Computed values

tetragonal RhIrTi4 (space group P4/mmm, No. 123) / DFT-r2SCAN / lattice parameter a 3.055 angstrom / unit-cell edge length c 9.789 angstrom / density 8.846 g/cm^3 / avg. NN distance rNN 2.679 angstrom / smallest interatomic separation 2.677 angstrom
(010)-oriented orthorhombic Ga4CoIrSc2 surface (space group Amm2, No. 38), 6.1 Å thin film / HISS / calculated band-gap energy 0.00 eV
LaYCu2O4 (space group P-3m1), (11-20) surface, 7.3 Å film / HISS+SOC / E_vac − E_CBM 1.23 eV
MgTiCu4 (space group F-43m), neutral Cu vacancy, 24-atom cell / DFT-r2SCAN / mean outward displacement of first-shell atoms from the defect site -0.071 angstrom / maximum host-atom displacement Δr_max 0.088 angstrom
(11-20)-oriented rhombohedral Ge2Te3 surface (space group R-3m, No. 166), 10.1 Å thin film / WC (remark: doubtful: it includes the strain energy of another functional's geometry) / specific surface energy 0.38 J m-2
triclinic Cd2Pb4O4BrCl3 (space group P1, No. 1) / DFT-HSE06 (remark: doubtful: it includes the strain energy of another functional's geometry) / energy relative to the composition-weighted average of Pb2CdO2Cl2 and Pb2CdO2Br2 in their C2/m forms 1.149 meV per atom
tetragonal Ga4As2PBi (space group P-42m, No. 111) / PBEsol+D3 / heat of formation -0.18 eV per atom
hexagonal AlGaPt2Zr2 (space group P-6m2, No. 187), Ge on the Ga site, sublattice concentration 1/6 / DFT-PBEsol / energy of substitution 0.04 eV
(11-20)-oriented rhombohedral La4Te3S surface (space group R-3m, No. 166), 6.5 Å thin film / DFT-r2SCAN / avg. NN distance rNN 3.048 angstrom / geometric slab thickness excluding atomic radii 4.814 angstrom / smallest interatomic separation 2.791 angstrom
orthorhombic Ni5Si (space group Cmmm, No. 65), neutral N interstitial, supercell of 36 atoms / DFT-PBEsol / density of states N(E) averaged over approximately EF ± 0.4 eV 1.066 states/eV per atom / largest atomic spin magnetic moment 0.000 μ_B
AgZrHfMg, film, in (110) orientation,, approx. thickness 9 Å, Li instead of the outermost Ag / DFT-PBEsol / vacuum work function 3.77 eV
In3GaAs4 (space group P-4m2), Sn substituting for In (site 3 of 3), 1 in 12 / DFT-HSE06 / calculated HOMO-LUMO energy gap ΔEHL 0.000 eV / calculated largest energy gap near the Fermi level 0.203 eV; vs experiment: undoped In0.75Ga0.25As (alloy, F-43m): band gap 0.57 eV (12 K, band-to-band photoluminescence peak)
(001)-oriented tetragonal Mn2Rb3Br7 surface (space group I4/mmm, No. 139), 13.6 Å thin film / HISS (remark: not the ground state) / magnetization M 0.83 μ_B/atom
hexagonal RhIrMg4Ge2 (space group P-6m2, No. 187), Si on the Ge site (next to 3 Ir), sublattice concentration 1/8 / rev-vdW-DF2 (remark: doubtful) / density of states N(E) averaged over approximately EF ± 0.4 eV 0.272 states/eV per atom
(110)-oriented cubic Fe2CrV surface (space group F-43m, No. 216), 8.0 Å thin film / SOGGA / density of states N(E) averaged over approximately EF ± 0.2 eV 1.085 states/eV per atom / spin polarization around the Fermi energy 6.29 % / largest atomic spin magnetic moment 2.009 μ_B
orthorhombic Cd6SSe2Te3 (space group C222, No. 21), Sb on the Se site, sublattice concentration 1/4 / DD-r2SCANH / calculated largest energy gap near the Fermi level 0.283 eV / calculated HOMO-LUMO energy gap ΔEHL 0.000 eV / largest atomic spin magnetic moment 0.330 μ_B
tetragonal SnTe3 (space group P4/nmm, No. 129) / DFT-PBEsol / lattice parameter a 4.383 angstrom / unit-cell edge length c 12.93 angstrom / density 6.704 g/cm^3 / avg. NN distance rNN 3.069 angstrom / smallest interatomic separation 3.039 angstrom
rhombohedral Cu3AlTi (space group R3m, No. 160) / DFT-PBEsol / calculated band-gap energy 0.00 eV
YSc2Te4 (space group C2/m), (001) surface, 12.8 Å film / DFT-PBEsol / specific surface energy 0.95 J m-2
monoclinic HfSi2 (space group C2/c, No. 15), Sc on the Hf site, sublattice concentration 1/10 / optPBE-vdW / density of states N(E) averaged over approximately EF ± 0.4 eV 0.234 states/eV per atom
hexagonal GaCu2Zr (space group P63/mmc, No. 194) / PET-OMat-S (machine-learned potential) / Voigt–Reuss–Hill shear modulus 53.04 GPa / Young's modulus (Voigt–Reuss–Hill average) 139.0 GPa / single-crystal elastic constant C11 190.0 GPa / single-crystal elastic constant C12 97.58 GPa / single-crystal elastic constant C13 82.84 GPa / single-crystal elastic constant C33 190.5 GPa
tetragonal Mn3B2 (space group P4/mbm, No. 127) / DFT-PBEsol / mean atomic volume 8.5 Å3/atom
triclinic Bi2Sb4STe8 (space group P1, No. 1), As on the Bi site (next to 2 S and 4 Te), sublattice concentration 1/4 / HSE06+D3(BJ) / calculated largest energy gap near the Fermi level 0.611 eV / calculated HOMO-LUMO energy gap ΔEHL 0.611 eV
orthorhombic InScMgS4 (space group Imma, No. 74), Sb on the S site (next to 1 In, 2 Mg and 1 Sc), sublattice concentration 1/16 / DFT-PBEsol / calculated HOMO-LUMO energy gap ΔEHL 0.000 eV
(001)-oriented tetragonal Au4La surface (space group I4/mmm, No. 139), 4.8 Å thin film / r2SCAN+SOC (remark: doubtful) / density of states N(E) averaged over approximately EF ± 0.2 eV 0.444 states/eV per atom
monoclinic Cd3Mg3S5Se (space group Pm, No. 6), neutral vacancy on the Mg sublattice (site 1 of 3), supercell of 24 atoms / DFT-PBEsol / calculated largest energy gap near the Fermi level 1.699 eV / calculated HOMO-LUMO energy gap ΔEHL 0.000 eV
(10-11)-oriented trigonal Rb2Sb2Al2O7 surface (space group P-3m1, No. 164), 12.7 Å thin film / HSEsol / calculated band-gap energy 3.15 eV
tetragonal Cd4ZnSe4S (space group I-4, No. 82) / DFT-PBEsol / hole eff. mass (directional harmonic avg.) 0.173 m_0 / median of the optical transition energies 4.713 eV / energy relative to the composition-weighted average of ZnCd4Se5 and ZnCd4S5 in their I-4 forms 2.524 meV per atom
(11-20)-oriented trigonal Al2In2AsSb3 surface (space group P3m1, No. 156), 8.8 Å thin film / DFT-HSE06 / VBM depth below vacuum 5.31 eV
monoclinic ZnPb2O2Cl2 (space group C2/m, No. 12) / r2SCAN+rVV10 / heat of formation -1.51 eV per atom
trigonal Zn4Cd2S3Se3 (space group P3m1, No. 156), P on the S site (site 1 of 3), sublattice concentration 1/12 / DFT-HSE06 (remark: doubtful: the run may have ended in a false, metastable or unconverged electronic or spin state) / calculated largest energy gap near the Fermi level 1.651 eV / cell spin magnetic moment 0.000 μ_B / largest atomic spin magnetic moment 0.057 μ_B
Rb2VF2Br4 (space group I4/mmm), (101) surface, 11.6 Å film / HSE03 / calculated band-gap energy 2.11 eV